Experiment gives unstrained Si (Fd-3m) a volume of 20.02 Å³/atom (298 K, diffraction). When open-framework Si (Si24) (space group No. 63) ((100)-plane biaxial strain: +3%) is calculated with GFN1-xTB (tight binding), the volume is 25 Å³/atom.

We ran SevenNet-0+D3(BJ) (machine-learned potential) on BaSbCl (space group No. 9) (+0.5% [010] uniaxial strain) (remark: doubtful: it relaxed to a cell whose proportions differ from the given one's by over 8%) and found that its energy relative to the unstrained cell is 0.024 meV/atom and its uniaxial stress, positive in tension is 0.031 GPa.

When Co<sub>3</sub>Ni<sub>3</sub>Cd<sub>2</sub>N<sub>2</sub> (space group No. 47) is calculated with DFT (PBEsol), the volume is 11 Å³/atom.

We ran DFT-LDA on HfNiSi<sub>2</sub> (space group No. 31) and found that its density of states within about 0.2 eV of the Fermi level is 0.294 states/eV per atom.

We ran GW (G0W0@PBE) on ordered ScTa<sub>0.5</sub>Nb<sub>0.5</sub>O<sub>4</sub> (space group No. 3) and found that its calculated band gap is 5.4 eV.

We ran DFT (PBE) on a sheet of WSSe (+1% equibiaxial in-plane strain) and found that its lowest optical phonon at the zone centre (negative if imaginary) is 185.2 cm⁻¹.

When ScGaO<sub>3</sub> (space group No. 194) ((0001)-plane biaxial strain: +2%) is calculated with GLLB-SC, the hole mass (harmonic mean over directions) is 1.307 m_e.

When V2W2Se7Te (space group P3m1) is calculated with r2SCAN+rVV10, the density of states within about 0.4 eV of the Fermi level is 0.224 states/eV per atom, the spin polarisation near the Fermi level is -18.38 % and the largest spin moment on one atom is 1.096 μB.

We ran DFT (PBE) on Li2ZrWO6 (space group R3) (-1.5% biaxial strain in the (0001) plane) and found that its strain normal to the (0001) plane is 0.970 %.

When Fe2Si (space group P-3m1) is calculated with DFT (r2SCAN), the density of states within about 0.2 eV of the Fermi level is 0.755 states/eV per atom, the spin polarisation near the Fermi level is -23.24 % and the largest spin moment on one atom is 2.686 μB.

When MgZn<sub>5</sub>Se<sub>6</sub> (space group No. 146) is calculated with HSE06@PBE, the calculated band gap is 2.5 eV.

When cubic perovskite CaTiO<sub>3</sub> (under 1.5 GPa pressure) is calculated with DFT (PBE), the electron effective mass is 0.54 m_e.

When NaV<sub>2</sub>O<sub>5</sub> (space group No. 59) (starting structure Pmn2_1) is calculated with r2SCAN+rVV10, the largest spin moment on one atom is 0.579 μB.

When KEuPd<sub>5</sub>Ag<sub>5</sub> (space group No. 35) is calculated with revPBE+U, the volume is 21 Å³/atom.

We ran PET-OMAD-S (machine-learned potential) on La4Y2O9 (space group C2/m) (+1.6% biaxial strain in the (001) plane) (remark: doubtful: it relaxed to a cell whose proportions differ from the given one's by over 8%) and found that its volume is 16 Å³/atom.

When ordered In<sub>0.5</sub>Al<sub>0.5</sub>P<sub>0.5</sub>Sb<sub>0.5</sub> (space group No. 160) ((0001)-plane biaxial strain: -2%) is calculated with DFT-LDA, the lattice constant a is 4.103 Å, the lattice constant c is 21.19 Å, the density is 4.749 g/cm³, the mean distance to the nearest neighbour is 2.516 Å, the shortest distance from Al to its first shell of neighbours is 2.454 Å and the longest distance from Al to its first shell of neighbours is 2.634 Å.